DFT results

[HSE06@PBE] Li2O2Pd(010) slab [Immm], t_film = 7.6 Å: electron affinity χ = 2.43 eV
[PET-OMat-S+D3(BJ) (machine-learned potential)] cubic AsB(110) slab, t_film = 5.1 Å: surface energy per unit area = 1.89 J/m2
[r2SCAN+D4] As2Ga5InSb4 [P3m1], point defect Va_Sb[0] (site 4 of 4), 36-atom cell, μ_i = μ_i(pure element) (remark: doubtful: it includes the strain energy of another functional's geometry): E_form = 3.25 eV
[rev-vdW-DF2] MoS2Se2Ta [Pm], ultrathin sheet, 2-layer slab: DOS near E_F (about ±0.2 eV) = 0.603 states/eV per atom
[r²SCAN] NiRu3Si8 [Pm-3m]: DOS near E_F (about ±0.4 eV) = 0.413 states/eV per atom
[GGA-PBE] NbSe8Ta(100) slab [P422], t_film = 6.0 Å: avg. NN distance r_NN = 2.486 Å, vertical distance between the film's topmost and bottommost nuclei = 4.076 Å, min. internuclear distance = 2.446 Å
[GGA-PBEsol] hexagonal diamond Sn(0001) slab [P6_3/mmc], H-capped slab of thickness 3.8 Å: electron affinity χ = 4.21 eV
[revTPSS] tetragonal O2Zr(100) slab, t_film = 5.4 Å (remark: doubtful: it includes the strain energy of another functional's geometry): surface energy per unit area = 1.72 J/m2; vs experiment: O2Zr (tetragonal, P42/nmc): mean surface energy 0.9 J/m² (nanostructure, surface enthalpy, nanocrystalline samples, area from XRD crystallite size, oxide melt solution calorimetry)
[HSE06@PBE] BrIRb2(110) slab [P4/mmm], t_film = 14.2 Å: calculated E_g^dir = 5.025 eV
[HSE06@PBE] GeO4Si(010) slab [P2_1/c], t_film = 8.6 Å: calculated E_g^dir = 4.892 eV
[WC] C2MoSi [P-4m2], point defect P_Mo, substituted fraction x = 1/8 (remark: doubtful: it includes the strain energy of another functional's geometry): ΔE_sub = -0.78 eV
[HSE06@PBE] wurtzite ZnSe [P63mc], (10-10) surface, 14.0 Å film: calculated electronic band gap = 2.60 eV; vs experiment: bulk ZnSe (P63mc): band gap 2.79 eV (single crystal, 295 K, photoconductivity maximum)
[LDA] GeSi3 [P3m1]: formation energy = 0.02 eV atom⁻¹
[GGA-PBE] AgCeCuGe2(100) slab [I-4m2], t_film = 4.2 Å: surface energy per unit area = 1.06 J/m2
[optB88-vdW] N3NbTa2 [P3], point defect Sb_Ta (site 4 of 4), with 8.33% antimony: DOS near E_F (about ±0.4 eV) = 0.140 states/eV per atom
[SCAN] 3R-S2W, ultrathin sheet, number of layers: 1: ionization energy = 5.92 eV; vs experiment: S2W (R3m): ionisation energy 5.74 eV (film, 1 layer)
[HSE] Br16CaCd4Sr3, ultrathin sheet (remark: doubtful: it includes the strain energy of another functional's geometry): mixing energy relative to isostructural CaCdBr4 and SrCdBr4 sheets = 0.802 meV/atom
[GGA-PBE] Ba2HfO4(001) slab [I4/mmm], t_film = 20.4 Å: surface energy per unit area = 0.50 J/m2
[GGA-PBE] HfZrTi2N4 [I-4m2], neutral N vacancy (next to 2 Hf, 3 Ti and 1 Zr), 32-atom cell: DOS near E_F (about ±0.4 eV) = 0.428 states/eV per atom
[GGA-PBEsol] As2GaIn(100) slab [Pmn2_1], t_film = 12.4 Å: surface energy per unit area = 0.49 J/m2
[WC] O6RuSr2Zr [I4/m] (remark: doubtful: it includes the strain energy of another functional's geometry): formation energy = -2.78 eV atom⁻¹
[GGA-PBEsol] ZrN [P63/mmc]: DOS near E_F (about ±0.4 eV) = 0.262 states/eV per atom
[PBE+D3(BJ)] CuNi2I6 [C2/m], sheet, 1 layer (remark: not the ground state): N(E_F) = 0.636 states/eV per atom, degree of spin polarisation around E_F = 51.09 %, largest single-site spin moment (m_max) = 1.152 μ_B
[HSE06@PBE] monoclinic GaAlO3 [C2/m], (100) surface, 5.8 Å film: calculated E_g^dir = 4.904 eV; vs experiment: GaAlO3 (alloy, R-3c): band gap 6.45 eV (film, XPS energy-loss onset)
[HSE06@PBE] Cl2O2W [Pmc2_1], ultrathin sheet, 2-layer slab: calculated electronic band gap = 3.29 eV; vs experiment: bulk Cl2O2W (Cc): band gap 2.8 eV (UV-vis diffuse reflectance)
[r2SCAN+D3(BJ)+SOC] NbS2Se2W [P3m1], point defect Sb_S (next to 3 W), substituted fraction x = 1/8: DOS near E_F (about ±0.4 eV) = 0.470 states/eV per atom
[GGA-PBE] Ag2CdSn(010) slab [P2_1/m], t_film = 4.8 Å: work function Φ = 4.16 eV
[GGA-PBE] tetragonal rutile O2V(001) slab, t_film = 7.1 Å: DOS near E_F (about ±0.2 eV) = 0.453 states/eV per atom, degree of spin polarisation around E_F = 95.17 %, largest single-site spin moment (m_max) = 0.741 μ_B
[rev-vdW-DF2] GeBiSbTe4 [R3m]: lattice constant a = 4.314 Å, c lattice constant = 41.56 Å
[r²SCAN] Cd2SeTe [R3m], point defect Sb_Cd (next to 3 Se and 1 Te), substituted fraction x = 1/14 (remark: doubtful: it includes the strain energy of another functional's geometry): ΔE_sub = 2.56 eV
[WC] ZrNBr, sheet: ionization energy = 6.34 eV
[PBE+D3(BJ)] CdCl6Hf [R3], ultrathin sheet, number of layers: 1: electron affinity χ = 4.26 eV